First-principles data

monoclinic MgSnPAs (Cc, monoclinic)
functional: revPBE0
mean atomic volume: 26.5 Å³ per atom

cubic cesium potassium lanthanum iodide (Cs$_{2}$KLaI$_{6}$) (Fm$\bar{3}$m, cubic)
functional: PBE0
mean atomic volume: 55.2 Å³ per atom

pilsenite (Bi$_{4}$Te$_{3}$) (R$\bar{3}$m, rhombohedral), at 1.5 GPa
functional: rVV10
mean atomic volume: 35.1 Å³ per atom
experiment: Bi4Te3 (R-3m) at ambient pressure: volume = 34.22 Å³/atom (diffraction)

YLuB2 (P-1)
functional: PET-OMAD-S (machine-learned potential)
mean atomic volume: 16.6 Å³ per atom

orthorhombic Na$_{2}$GeCl$_{4}$ (Cmmm, orthorhombic)
functional: PET-OMat-S (machine-learned potential)
mean atomic volume: 26.5 Å³ per atom

hexagonal magnesium niobium boride (MgNb$_{2}$B$_{6}$) (P6/mmm, hexagonal)
functional: BEEF-vdW
mean atomic volume: 9.2 Å³ per atom

monoclinic Li$_{2}$H$_{6}$S$_{3}$O (Cm, monoclinic)
functional: HSE06+D3
mean atomic volume: 13.9 Å³ per atom

monoclinic potassium rubidium palladium oxide (KRbPdO$_{2}$) (C2/m, monoclinic)
functional: r2SCAN meta-GGA
mean atomic volume: 17.1 Å³ per atom

tetragonal intermetallic VMnAl (I4mm, tetragonal)
functional: HISS
mean atomic volume: 12.4 Å³ per atom

tetragonal Zr$_{2}$CO (P4/mmm, tetragonal)
functional: r²SCAN+rVV10
mean atomic volume: 12.4 Å³ per atom

monoclinic indium platinum silicide (InPt$_{2}$Si$_{2}$) (C2/m, monoclinic)
functional: r2SCAN meta-GGA
mean atomic volume: 17.1 Å³ per atom

1T-hafnium(IV) selenide, uniaxial strain ε = -2.4% along [11$\bar{2}$0]
functional: rev-vdW-DF2
mean atomic volume: 24.5 Å³ per atom